Computed values

PBEsol predicts that cubic palladium disulfide (4 GPa) has an average volume per atom of 16 Å3/atom. Experiment gives PdS2 (Pbca) at ambient pressure a volume of 18.99 Å³/atom (diffraction).